Crystal  Space group  System  Functional  Result  experiment
CaScAl6  P4/mmm, tetragonal  -1.5% biaxial strain in the (001) plane  r2SCAN  unit-cell parameter a 4.120 Å; lattice parameter c 8.391 Å; crystal density 2.878 g/cm3; mean distance to the closest neighbouring atom 2.900 Å; d_min(Sc–first shell) 2.895 Å; distance from scandium to the furthest atom in its first coordination sphere 2.914 Å  -
hexagonal Mg2Ni  P6_222, hexagonal  -  r2SCAN  unit-cell parameter a 5.146 Å; lattice parameter c 13.06 Å; crystal density 3.569 g/cm3; mean distance to the closest neighbouring atom 2.618 Å; d_min(Mg–first shell) 2.624 Å; distance from magnesium to the furthest atom in its first coordination sphere 3.351 Å  a = 5.19, c = 13.21 Å (Mg2Ni type), density = 3.46 g/cm³ (Mg2Ni type)
Ba2LuBiO6  Fm-3m, cubic  -  r2SCAN  unit-cell parameter a 8.547 Å; crystal density 8.026 g/cm3; mean distance to the closest neighbouring atom 2.289 Å  -
Pb4GaTaO8  Cmmm, orthorhombic  at 2 GPa  HSE06  unit-cell parameter a 5.543 Å; unit cell dimension b 12.87 Å; lattice parameter c 5.539 Å; crystal density 10.14 g/cm3; mean distance to the closest neighbouring atom 2.123 Å  -
Sr2Ca2P2Se  I4/mmm, tetragonal  at 1 GPa  HSE06  unit-cell parameter a 5.169 Å; lattice parameter c 15.93 Å; crystal density 3.092 g/cm3; mean distance to the closest neighbouring atom 2.794 Å; mean bond length between the P site and its 9 nearest neighbours 3.467 Å  -
ZrP2O6H2  P-3m1, trigonal  -1.6% biaxial strain in the (0001) plane  HSE06+D3  unit-cell parameter a 5.356 Å; lattice parameter c 5.658 Å; crystal density 2.967 g/cm3; mean distance to the closest neighbouring atom 1.516 Å; d_min(P–first shell) 1.391 Å; distance from phosphorus to the furthest atom in its first coordination sphere 1.510 Å  unstrained ZrP2O6H2 (P-3m1): a = 5.418, c = 5.579 Å (diffraction)
tin carbide (SnC)  P6_3mc, hexagonal  +0.8% uniaxial strain along [11-20]  r2SCAN  unit-cell parameter a 3.570 Å; lattice parameter c 11.66 Å; crystal density 6.715 g/cm3; mean distance to the closest neighbouring atom 2.186 Å; d_min(Sn–first shell) 2.185 Å; distance from tin to the furthest atom in its first coordination sphere 2.193 Å  -
15R-silicon carbide  -  -1.6% uniaxial strain along [1-100]  r2SCAN  unit-cell parameter a 3.043 Å; lattice parameter c 37.80 Å; crystal density 3.262 g/cm3; mean distance to the closest neighbouring atom 1.868 Å; d_min(C–first shell) 1.867 Å; distance from carbon to the furthest atom in its first coordination sphere 1.892 Å  unstrained SiC (15R, R3m): a = 3.073, c = 37.7 Å (hexagonal axes), density = 3.21 g/cm³